When monoclinic TaNb₃N₄O₄ (Cm) is calculated with PBE0, the calculated minimum vertical band gap is 3.848 eV.

When triclinic Ti₂S₄Br₃Cl (P1) is calculated with LDA, the calculated minimum vertical band gap is 0.747 eV.

We ran HSE on tetragonal Rb₂Ca₂SbBi (P4mm) (+3% uniaxial deformation along [100], cell otherwise fixed) and found that its calculated minimum vertical band gap is 1.695 eV.

When monoclinic CuHg₂GaTe₃S (Cm) ((001) biaxial strain, ε = +1.2%) is calculated with HSE, the calculated minimum vertical band gap is 0.685 eV, the energy relative to the unstrained structure is 1.328 meV per atom and the avg. in-plane stress (+ = tension) is 0.610 GPa.

When PbMg4SeTe4 (I4/mmm) (at 4 GPa) is calculated with HSE, the calculated minimum vertical band gap is 1.397 eV.

We ran HSE12 on orthorhombic Sr₂PtO₄ (Imma) and found that its calculated minimum vertical band gap is 3.271 eV.

When LiBaScSb2 (I-4m2) is calculated with TASK, the calculated minimum vertical band gap is 1.310 eV.

When CsSnAlF6 (P1) is calculated with GGA-PBEsol, the calculated minimum vertical band gap is 4.847 eV.

When tetragonal Al₂SiS (I4̄2d) is calculated with PBEsol+D3(BJ), the calculated minimum vertical band gap is 1.478 eV.

When CdZn2SSe2 (Cm) is calculated with HSE, the calculated minimum vertical band gap is 2.110 eV.

We ran r2SCANh on trigonal H₂Sb₂ZrO₆ (P3̄m1) and found that its calculated minimum vertical band gap is 4.712 eV.

We ran r²SCAN on rhombohedral Sr₃Ca₃SiS₈ (R3̄m) and found that its calculated minimum vertical band gap is 1.522 eV.

We ran HSE on Rb2Cu2HfS4 (C222) (+3% uniaxial strain along [001], other dimensions held) and found that its calculated minimum vertical band gap is 3.438 eV, its energy relative to the unstrained structure is 4.455 meV per atom and its applied uniaxial stress (σ > 0 for tension) is 1.850 GPa.

When rhombohedral Cd₇S₂Se₂Te₃ (R3m) (using the Hg₇S₂Se₂Te₃ cell parameters) is calculated with HSE, the calculated minimum vertical band gap is 0.833 eV.

When orthorhombic MgZnTe₂ (Pmc2₁) ((100) biaxial strain, ε = +1.2%) is calculated with GGA-PBEsol, the calculated minimum vertical band gap is 1.490 eV.

We ran PBEsol+D3(BJ) on rhombohedral MgHgS₂ (R3m) and found that its calculated minimum vertical band gap is 0.898 eV.

When orthorhombic BeZnSe₂ (Pmn2₁) is calculated with HSE, the calculated minimum vertical band gap is 3.405 eV.

We ran evGW0@r2SCAN on trigonal InScAl₆N₈ (P3m1) and found that its calculated minimum vertical band gap is 2.805 eV.

We ran GLLB-SC on trigonal Ba₂TeH₂ (P3̄m1) (P = 8 GPa) and found that its calculated minimum vertical band gap is 3.380 eV.

When rhombohedral Mg₂CdZnO₄ (R3̄m) is calculated with HSE, the calculated minimum vertical band gap is 3.424 eV.

In the lab, Al0.75Ga0.25N (alloy, wurtzite, P63mc) shows a band gap of 5.25 eV (film, 300 K, deep-UV photoluminescence). When orthorhombic GaAl₃N₄ (Amm2) (+2% uniaxial deformation along [100], cell otherwise fixed) is calculated with DD-RSH-CAM, the calculated minimum vertical band gap is 5.178 eV.

When monoclinic zinc tungsten oxide (P2/c) (+2.4% [001] uniaxial strain) is calculated with GW (G₀W₀@HSE06), the calculated minimum vertical band gap is 4.898 eV.

When rhombohedral lithium hydride (R3m) is calculated with HSE, the calculated minimum vertical band gap is 4.321 eV.

When tetragonal barium dioxide (I4/mmm) (-1.5% [110] uniaxial strain) is calculated with SCAN0, the calculated minimum vertical band gap is 4.838 eV.

When Ca2NBr (R3m) is calculated with evGW0@PBEsol, the calculated minimum vertical band gap is 3.614 eV.

We ran r²SCAN on trigonal In₂AlN₃ (P3̄m1) and found that its calculated minimum vertical band gap is 1.672 eV.

We ran SCAN+rVV10 on rhombohedral InGa₃Te₂Se₂ (R3m) ((0001) biaxial strain, ε = -0.5%) and found that its calculated minimum vertical band gap is 0.464 eV.

We ran HSE on cubic TaRuP (F4̄3m) and found that its calculated minimum vertical band gap is 2.315 eV.

We ran GGA-PBEsol on monoclinic LuAlNb₂O₈ (Cm) (using the LuGaNb₂O₈ cell parameters) and found that its calculated minimum vertical band gap is 3.417 eV.

We ran DD-r2SCANH on trigonal YAgSe₂ (P3̄m1) and found that its calculated minimum vertical band gap is 2.544 eV.

We ran revTPSS on rhombohedral potassium lanthanum sulfide (R3̄m) (+3% uniaxial deformation along [11̄00], cell otherwise fixed) and found that its calculated minimum vertical band gap is 3.022 eV.

When orthorhombic InGaAlP₃ (Imm2) is calculated with r²SCAN, the calculated minimum vertical band gap is 1.865 eV.